We ran r²SCAN+D3(BJ) on monoclinic Pt1 Se6 Sn1 Ti1 (Cm, #8) and found that its lattice parameter along the a axis is 18.72 angstrom, its b-axis lattice constant is 3.705 angstrom, its lattice constant c is 6.018 angstrom, its ρ<sub>calc</sub> is 6.647 g/cm^3, its average nearest-neighbor distance is 2.542 angstrom and its ∠(a, c) of the conventional cell is 90.44 deg.

When Sn2PbSi5 (P-42m) (-2.25% uniaxial strain along [001]) is calculated with DFT (r2SCAN), the lattice parameter along the a axis is 5.958 angstrom, the lattice constant c is 5.758 angstrom, the ρ<sub>calc</sub> is 4.752 g/cm^3, the average nearest-neighbor distance is 2.479 angstrom, the shortest Sn–neighbor distance in the first coordination shell is 2.588 angstrom and the first-shell Sn bond distance (max.) is 2.588 angstrom.

When tetragonal Hf3 P4 Sc1 Ti4 (I4mm, #107) is calculated with DFT (r2SCAN), the lattice parameter along the a axis is 5.175 angstrom, the lattice constant c is 14.42 angstrom, the ρ<sub>calc</sub> is 7.701 g/cm^3 and the average nearest-neighbor distance is 2.627 angstrom.

We ran DFT (r2SCAN) on cubic Hf1 Mg2 O4 (Fd-3m, #227) (P = 12 GPa) and found that its lattice parameter along the a axis is 8.400 angstrom, its ρ<sub>calc</sub> is 6.525 g/cm^3, its average nearest-neighbor distance is 1.962 angstrom, its shortest O–neighbor distance in the first coordination shell is 1.932 angstrom, its first-shell O bond distance (max.) is 2.037 angstrom and its volumetric change is -6.247 %.

We ran DFT (r2SCAN) on tetragonal Al1 C1 Co2 Fe1 (P4/mmm, #123) and found that its lattice parameter along the a axis is 3.759 angstrom, its lattice constant c is 3.725 angstrom, its ρ<sub>calc</sub> is 6.710 g/cm^3, its average nearest-neighbor distance is 2.026 angstrom, its shortest Co–neighbor distance in the first coordination shell is 1.880 angstrom and its first-shell Co bond distance (max.) is 1.880 angstrom.

We ran hybrid DFT (HSE06) on trigonal Cl6 K1 Mn1 Sc1 (P312, #149) and found that its lattice parameter along the a axis is 6.576 angstrom, its lattice constant c is 6.969 angstrom, its ρ<sub>calc</sub> is 2.238 g/cm^3 and its average nearest-neighbor distance is 2.580 angstrom.

When orthorhombic As2 Ba1 Cu4 (Cmmm, #65) (P = 10 GPa) is calculated with DFT (r2SCAN), the lattice parameter along the a axis is 3.979 angstrom, the b-axis lattice constant is 14.50 angstrom, the lattice constant c is 4.003 angstrom, the ρ<sub>calc</sub> is 7.786 g/cm^3, the average nearest-neighbor distance is 2.482 angstrom and the shortest Cu–neighbor distance in the first coordination shell is 2.350 angstrom.

When rhombohedral Ni1 O2 Pd1 (R-3m, #166) (-1% (0001) biaxial strain) is calculated with DFT (r2SCAN), the lattice parameter along the a axis is 2.830 angstrom, the lattice constant c is 18.01 angstrom, the ρ<sub>calc</sub> is 7.863 g/cm^3, the average nearest-neighbor distance is 1.936 angstrom, the shortest Ni–neighbor distance in the first coordination shell is 1.913 angstrom and the first-shell Ni bond distance (max.) is 1.913 angstrom.

We ran DFT (r2SCAN) on perovskite LaScO<sub>3</sub> (-0.8% (001) biaxial strain) and found that its lattice parameter along the a axis is 5.749 angstrom, its b-axis lattice constant is 8.032 angstrom, its lattice constant c is 5.715 angstrom, its ρ<sub>calc</sub> is 5.835 g/cm^3, its average nearest-neighbor distance is 2.152 angstrom and its shortest Sc–neighbor distance in the first coordination shell is 2.093 angstrom. Experimentally, LaScO3 (Pnma) has a = 5.791, b = 8.095, c = 5.68 Å (diffraction, on the paper's own axes). Experimentally, unstrained LaScO3 (perovskite, Pnma) has a density of 5.786 g/cm³ (from unit-cell volume).

When LuIr (P63/mmc) (-1.2% uniaxial strain along [0001]) is calculated with DFT (r2SCAN), the lattice parameter along the a axis is 4.352 angstrom, the lattice constant c is 5.247 angstrom, the ρ<sub>calc</sub> is 14.17 g/cm^3, the average nearest-neighbor distance is 2.729 angstrom, the shortest Ir–neighbor distance in the first coordination shell is 2.624 angstrom and the first-shell Ir bond distance (max.) is 2.834 angstrom.

When monoclinic Bi1 O6 Ra2 Y1 (C2/m, #12) is calculated with DFT-PBEsol, the lattice parameter along the a axis is 10.58 angstrom, the b-axis lattice constant is 6.107 angstrom, the lattice constant c is 6.111 angstrom, the ρ<sub>calc</sub> is 8.717 g/cm^3, the average nearest-neighbor distance is 2.288 angstrom and the ∠(a, c) of the conventional cell is 125.3 deg.

When tetragonal Ba1 Se3 (P-42<sub>1</sub>m, #113) is calculated with DFT-PBEsol, the lattice parameter along the a axis is 7.219 angstrom, the lattice constant c is 4.134 angstrom, the ρ<sub>calc</sub> is 5.770 g/cm^3 and the average nearest-neighbor distance is 2.627 angstrom. Experiment gives it a = 7.28, c = 4.25 Å (BaS3 type, X-ray powder diffraction) and a density of 5.52 g/cm³ (BaS3 type, X-ray powder diffraction).

When tetragonal Ag1 Hg2 In1 Se4 (I-42m, #121) (-3% (001) biaxial strain) is calculated with DFT (r2SCAN), the lattice parameter along the a axis is 5.983 angstrom, the lattice constant c is 12.66 angstrom, the ρ<sub>calc</sub> is 6.885 g/cm^3, the average nearest-neighbor distance is 2.624 angstrom, the shortest Ag–neighbor distance in the first coordination shell is 2.624 angstrom and the first-shell Ag bond distance (max.) is 2.624 angstrom.

When tetragonal Br5 Cs2 Hf1 I1 (I4mm, #107) (ε_[110] = -2%, uniaxial) is calculated with DFT (r2SCAN), the lattice parameter along the a axis is 7.841 angstrom, the lattice constant c is 11.21 angstrom, the ρ<sub>calc</sub> is 4.679 g/cm^3, the average nearest-neighbor distance is 2.932 angstrom, the shortest Hf–neighbor distance in the first coordination shell is 2.608 angstrom and the first-shell Hf bond distance (max.) is 2.878 angstrom.

We ran DFT (r2SCAN) on tetragonal Cu1 Mg2 Sc2 (I4/mmm, #139) and found that its lattice parameter along the a axis is 3.275 angstrom, its lattice constant c is 19.28 angstrom, its ρ<sub>calc</sub> is 3.245 g/cm^3, its average nearest-neighbor distance is 2.906 angstrom, its shortest Mg–neighbor distance in the first coordination shell is 3.082 angstrom and its first-shell Mg bond distance (max.) is 3.275 angstrom.

We ran DFT (r2SCAN) on tetragonal In1 Ru2 Ta1 (P4/mmm, #123) and found that its lattice parameter along the a axis is 3.184 angstrom, its lattice constant c is 6.347 angstrom, its ρ<sub>calc</sub> is 12.85 g/cm^3, its average nearest-neighbor distance is 2.725 angstrom and its average bond length from Ta to its 8 closest atoms is 2.694 angstrom.

We ran DFT (r2SCAN) on rhombohedral Br6 In1 Na1 Sr2 (R3, #146) and found that its lattice parameter along the a axis is 7.835 angstrom, its lattice constant c is 20.68 angstrom, its ρ<sub>calc</sub> is 3.590 g/cm^3, its average nearest-neighbor distance is 3.039 angstrom and its average bond length from Br to its 4 closest atoms is 3.116 angstrom.

When ScGeTe (P4/nmm) is calculated with DFT-PBEsol, the lattice parameter along the a axis is 3.834 angstrom, the lattice constant c is 8.682 angstrom, the ρ<sub>calc</sub> is 6.381 g/cm^3 and the average nearest-neighbor distance is 2.830 angstrom.

We ran DFT (r2SCAN) on orthorhombic Al1 Ga1 P1 Sb1 (Pmm2, #25) and found that its lattice parameter along the a axis is 4.103 angstrom, its b-axis lattice constant is 4.105 angstrom, its lattice constant c is 5.821 angstrom, its ρ<sub>calc</sub> is 4.225 g/cm^3 and its average nearest-neighbor distance is 2.469 angstrom.

We ran DFT (r2SCAN) on cubic As1 Ru1 V1 (F-43m, #216) and found that its lattice parameter along the a axis is 5.755 angstrom, its ρ<sub>calc</sub> is 7.908 g/cm^3 and its average nearest-neighbor distance is 2.492 angstrom.

When trigonal F6 Li1 Rb1 Zn1 (P312, #149) (ε_[0001] = +1.5%, uniaxial) is calculated with DFT (r2SCAN), the lattice parameter along the a axis is 5.106 angstrom, the lattice constant c is 6.185 angstrom, the ρ<sub>calc</sub> is 3.232 g/cm^3, the average nearest-neighbor distance is 1.997 angstrom, the shortest Zn–neighbor distance in the first coordination shell is 1.886 angstrom and the first-shell Zn bond distance (max.) is 1.886 angstrom.

When Y3Sc2Al2N7 (R-3m) is calculated with DFT (r2SCAN), the lattice parameter along the a axis is 3.234 angstrom, the lattice constant c is 55.02 angstrom, the ρ<sub>calc</sub> is 5.085 g/cm^3 and the average nearest-neighbor distance is 2.262 angstrom.

When tetragonal Ga1 Ni2 Si1 (P4/mmm, #123) is calculated with DFT (r2SCAN), the lattice parameter along the a axis is 2.787 angstrom, the lattice constant c is 5.870 angstrom, the ρ<sub>calc</sub> is 7.837 g/cm^3 and the average nearest-neighbor distance is 2.411 angstrom.

We ran DFT (r2SCAN) on trigonal Br6 Cs1 Mg1 Sb1 (P312, #149) (P = 3 GPa) and found that its lattice parameter along the a axis is 7.107 angstrom, its lattice constant c is 6.841 angstrom, its ρ<sub>calc</sub> is 4.208 g/cm^3, its average nearest-neighbor distance is 2.739 angstrom, its shortest Sb–neighbor distance in the first coordination shell is 2.782 angstrom and its first-shell Sb bond distance (max.) is 2.782 angstrom.